Calculated properties

LDA run on GaN (gallium nitride), at p = 1.5 GPa finished: atomic volume = 11.0 A^3/atom; vs measured: GaN (P63mc) at ambient pressure: volume = 11.52 Å³/atom (diffraction)
rigid-ion Morse (force field) run on MgZn4O5 (magnesium zinc oxide) [R-3m, No. 166] finished: atomic volume = 9.1 A^3/atom
GFN1-xTB (tight binding) run on GeSi7 [Amm2, No. 38], (100)-plane biaxial strain: +1% finished: atomic volume = 22.6 A^3/atom
PET-OMat-S (machine-learned potential) run on ScInN2 (scandium indium nitride) [R-3m, No. 166], (0001)-plane biaxial strain: +1.2% finished: atomic volume = 12.5 A^3/atom
PET-MAD-S 1.6 (machine-learned potential) run on LiNiO6Cl [P312, No. 149], (11-20)-plane biaxial strain: +2% finished: atomic volume = 9.7 A^3/atom
PBE+D3(BJ) run on 1T-TiSe2 finished: atomic volume = 20.5 A^3/atom; vs measured: volume = 21.60 Å³/atom (diffraction)
MACE-MPA-0 (machine-learned potential) run on MnFe5 intermetallic [P-3m1, No. 164], (0001)-plane biaxial strain: -1.5% finished: atomic volume = 11.3 A^3/atom
MACE-MPA-0 (machine-learned potential) run on RuNiAl2 intermetallic [P4/mmm, No. 123], (001)-plane biaxial strain: +1.6% finished: atomic volume = 13.2 A^3/atom
PBEsol run on MgPtTiO4 (magnesium platinum titanium oxide) [Imma, No. 74] finished: atomic volume = 11.9 A^3/atom
PBE run on Rb2MnSe2 (rubidium manganese selenide) [Ibam, No. 72] finished: atomic volume = 34.1 A^3/atom; vs measured: volume = 33.13 Å³/atom (diffraction)
PBEsol run on In3Ga2AlAs6 (indium gallium aluminum arsenide) [P-4m2, No. 115], under uniaxial strain of +3.6% in the [100] direction finished: atomic volume = 25.8 A^3/atom
PBE run on Pb3Ti2SnO9 (lead titanium tin oxide) [Pm, No. 6], under uniaxial strain of +1.6% in the [010] direction finished: atomic volume = 14.6 A^3/atom
PBE run on LiCuClBr [R3m, No. 160] finished: atomic volume = 22.4 A^3/atom
PBE run on Ga6AlP2As5 [Cm, No. 8], under uniaxial strain of +0.5% in the [100] direction finished: atomic volume = 22.9 A^3/atom
GFN1-xTB (tight binding) run on wurtzite GaAs [P63mc], +2.4% uniaxial strain along [11-20] finished: atomic volume = 24.4 A^3/atom; vs measured: unstrained GaAs (F-43m): volume = 22.59 Å³/atom (diffraction)
PBEsol run on cubic GeSe finished: atomic volume = 21.5 A^3/atom; vs measured: GeSe (Pnma): volume = 22.57 Å³/atom (diffraction)
PBE run on ZrTi2VC4 (zirconium titanium vanadium carbide) [Pmmm, No. 47], (001)-plane biaxial strain: -1.2% finished: atomic volume = 10.4 A^3/atom
PBE run on Li3TlTe3 (lithium thallium telluride) [Pm-3m, No. 221], (111)-plane biaxial strain: -0.5% finished: atomic volume = 31.1 A^3/atom
LDA run on CdO (cadmium oxide) [P4/nmm, No. 129] finished: atomic volume = 12.0 A^3/atom; vs measured: CdO (Fm-3m): volume = 12.95 Å³/atom (diffraction)
LDA run on NaAlTe2 [I4/mcm] finished: atomic volume = 27.5 A^3/atom
rev-vdW-DF2 run on Al3B5P8 [Pmm2, No. 25] finished: atomic volume = 18.5 A^3/atom
MACE-MPA-0 (machine-learned potential) run on Pb3HgNbP4 (lead mercury niobium phosphide) [P-43m, No. 215], at p = 8 GPa finished: atomic volume = 25.2 A^3/atom
MACE-MPA-0 (machine-learned potential) run on TiVO4 (titanium vanadium oxide) [Pmn2_1, No. 31], (001)-plane biaxial strain: +0.5% finished: atomic volume = 10.6 A^3/atom
PBEsol run on SbSe2 [C2/c, No. 15] finished: atomic volume = 27.5 A^3/atom